{"formula": "scheelite-type SrMoO4", "xc": "r2SCAN0", "volume [Å³ per atom]": 14.4, "experiment": "volume = 14.59 Å³/atom (diffraction)"}
{"formula": "alpha-CoI2", "xc": "optB86b-vdW", "volume [Å³ per atom]": 27.0}
{"formula": "monoclinic KClO3", "sg": "P21/m, no. 11", "xc": "rev-vdW-DF2", "volume [Å³ per atom]": 17.1, "experiment": "volume = 17.05 Å³/atom (diffraction)"}
{"formula": "Cd4As2Br3", "sg": "Pa-3, no. 205", "xc": "hybrid DFT (HSE06)", "volume [Å³ per atom]": 29.6, "experiment": "volume = 27.95 Å³/atom (150 K, diffraction)"}